Computed values

Ba2BiI (R-3m) was studied in GGA-PBEsol, where its calculated bandgap energy equals 0.75 eV. BaCaBeSb2 (Cmc21) (-0.8% biaxial strain in the (100) plane) was studied in HISS, where its calculated bandgap energy equals 0.77 eV. Pb₄MgS₃Se₂ (I4mm) was studied in HSE, where its calculated bandgap energy equals 1.22 eV. ilmenite magnesium metatitanate (-4.5% axial strain along [0001] at fixed cross-section) was studied in r²SCAN, where its calculated bandgap energy equals 3.98 eV. In experiments on unstrained MgTiO3 (R-3), the band gap is 3.7 eV (298 K). Within HSE12s, In₂Ga₃N₅ (Imm2) is found to have a calculated bandgap energy of 1.72 eV. Measurements on In2Ga3N5 (alloy, P63mc) find a band gap of 2.05 eV (film, optical transmission). YTlSTe (R3m) was studied in GGA-PBEsol, where its calculated bandgap energy equals 0.91 eV. GeSi5 (Imm2) (-2.25% uniaxial strain along [010], other dimensions held) was studied in GFN1-xTB (tight binding), where its calculated bandgap energy equals 0.28 eV. SnGe (P6₃mc) (-0.5% uniaxial deformation along [0001]) was studied in GGA-PBEsol, where its calculated bandgap energy equals 0.00 eV. Within HISS, Zr₂N₂Se (P6₃/mmc) ((0001) plane strained biaxially by +1%) is found to have a calculated bandgap energy of 1.57 eV. Within HSE, Y₂Ag₂Te (P-6m2) is found to have a calculated bandgap energy of 0.00 eV. Ni₄Sn₅Ge₃ (P-43m) (+2.4% uniaxial deformation along [001]) was studied in HISS, where its calculated bandgap energy equals 0.00 eV. CuAgBi (P63mc) (on the lattice of CuInBi) was studied in GGA-PBEsol, where its calculated bandgap energy equals 0.00 eV. Hf₂SnSiO₈ (Cmm2) was studied in HSE, where its calculated bandgap energy equals 4.72 eV. Within DSH, Tl₄H₂SeSBr₂ (Pm) is found to have a calculated bandgap energy of 2.78 eV. Within HSE, Ba₂LaTaO₆ (R-3) ((10-10) plane strained biaxially by +1.2%) is found to have a calculated bandgap energy of 5.04 eV. GaAlN₂ (I-42d) ((001) plane strained biaxially by -2.25%) was studied in GLLB-SC, where its calculated bandgap energy equals 4.80 eV.